AuCu2Mg (space group I-4m2) was studied in DFT (LDA), where its calculated bandgap energy equals 0.00 eV.
MnGa2Al6 (space group P-62m) (P-62m atomic arrangement with 67% mixed pairs) was studied in DFT-HSE06 (remark: not the ground state; doubtful), where its calculated bandgap energy equals 0.00 eV.
LaNi2AsN (space group Cmcm) (shear strain of +1.5% between the [001] and [010] directions) was studied in DFT-r2SCAN, where its calculated bandgap energy equals 0.00 eV. In the lab, unstrained LaNi2AsN (Cmcm) shows a band gap of 0 eV (metallic, no gap).
Within DFT (LDA), K2ZrTaC6 (space group Fm-3m) is found to have a calculated bandgap energy of 0.00 eV.
Within rev-vdW-DF2, ordered WSe1.2Te0.8 (space group P-3m1) (fixed Pt5Se6Te4 cell) is found to have a calculated bandgap energy of 0.00 eV.
Within DFT-HSE06, Na2Pt3O4 (space group Immm) is found to have a calculated bandgap energy of 1.67 eV.
CaNb2Se6 (space group C2/m) was studied in DFT-HSE06, where its calculated bandgap energy equals 1.12 eV.
MgTiAg4 (space group Cmmm) (-0.75% uniaxial strain parallel to [100]) was studied in DFT-PBEsol, where its calculated bandgap energy equals 0.00 eV.
Within HSE12, VW7 (space group P4/mmm) is found to have a calculated bandgap energy of 0.00 eV.
HfTa2W8 (space group C2/m) (-0.75% uniaxial strain parallel to [001]) was studied in DFT-HSE06, where its calculated bandgap energy equals 0.00 eV.
Cs2SiCl5Br (space group I4mm) was studied in DD-RSH-CAM, where its calculated bandgap energy equals 5.94 eV.
NpCl3 (space group P6_3/m) (uniaxial [0001] strain of +1.5%, laterally clamped) was studied in MS0 (remark: doubtful: the run may have ended in a false, metastable or unconverged electronic or spin state), where its calculated bandgap energy equals 0.00 eV.
MnIr2Sn4 (space group R-3m) was studied in DFT-r2SCAN (remark: not the ground state; doubtful: it relaxed to a cell whose proportions differ from the given one's by over 8%), where its calculated bandgap energy equals 0.00 eV.
Within r2SCAN+D3(BJ), C12H4N4S3 (space group Pna21) (at 1.5 GPa) is found to have a calculated bandgap energy of 1.28 eV.
Within DSH, Hf2TiSiC4 (space group P3m1) (P3m1 atomic arrangement with 40% mixed pairs) is found to have a calculated bandgap energy of 1.68 eV.
Within DFT-r2SCAN, KInP2S7 (space group C2) (2 GPa) is found to have a calculated bandgap energy of 2.50 eV.
LaScP2 (space group R-3m) (on the lattice of LaYP2) was studied in DFT-HSE06, where its calculated bandgap energy equals 0.00 eV.
W3Se5Te (space group Cm) was studied in HSE06+D3(BJ), where its calculated bandgap energy equals 1.46 eV.
Within DFT-PBEsol, α2-Ti3Al (biaxially strained by -2.4% in the (10-10) plane) is found to have a calculated bandgap energy of 0.00 eV. Experimentally, unstrained Ti3Al (P63/mmc) has a band gap of 0 eV (metallic, no gap).
W2AuSe4 (space group Fd-3m) was studied in r2SCAN+rVV10, where its calculated bandgap energy equals 0.00 eV.
ordered CoAl0.5In0.5 (space group P-3m1) was studied in DFT (LDA), where its calculated bandgap energy equals 0.00 eV.
CdGe2Br6 (space group C2/m) was studied in DFT-HSE06, where its calculated bandgap energy equals 3.31 eV.
Within DFT-r2SCAN, C2H6Cl5SeTa (space group Cmc2_1) (shear strain of +2.25% between the [001] and [100] directions) (remark: doubtful: the cell may not be fully relaxed) is found to have a calculated bandgap energy of 2.52 eV.
Within evGW0@r2SCAN, C9H8ClNO3 (space group P-1) (1.5 GPa) is found to have a calculated bandgap energy of 5.61 eV.
Within PBEsol+DMFT, VZnGa (space group P63/mmc) (at 3 GPa) is found to have a calculated bandgap energy of 0.00 eV.
Within WC, VN (space group I41md) is found to have a calculated bandgap energy of 0.00 eV. Experiment gives VN (NaCl type, Fm-3m) a band gap of 0 eV (a metal, no gap).
Zn2TiO4 (space group P4322) was studied in mBEEF, where its calculated bandgap energy equals 2.97 eV. Experimentally, Zn2TiO4 (cubic inverse spinel, Fd-3m) has an optical gap of 3.44 eV (direct Tauc plot, phase assigned within multiphase powder, diffuse reflectance Tauc plot).
CaCu2Al (space group P6_3/mmc) was studied in DFT-PBEsol, where its calculated bandgap energy equals 0.00 eV.
CSe2 (space group P4_2/mnm) (0.5 GPa) was studied in r2SCANh, where its calculated bandgap energy equals 2.81 eV.
Ti3Si2GeN8 (space group Cm) (10 GPa) was studied in DFT-HSE06, where its calculated bandgap energy equals 2.18 eV.
MgGa2Se2S2 (space group C2) was studied in WC, where its calculated bandgap energy equals 1.52 eV.
Within r2SCAN0, C16Co2F24S8 (space group P-1) is found to have a calculated bandgap energy of 2.40 eV.